DFT results

NbP [Pnma] by GGA-PBEsol => bulk modulus B0 201 GPa; vs lab value: NbP (I41md): bulk modulus 207 GPa (synchrotron XRD in a diamond anvil cell)
cubic PtSbS [#198], at p = 2 GPa by r²SCAN => optical reflectivity at a wavelength of 589 nm 36.59 %, real part of the complex refractive index at 589 nm 3.319, k at 589 nm 1.510, real part of the complex refractive index at 193 nm 1.883, k at 193 nm 2.085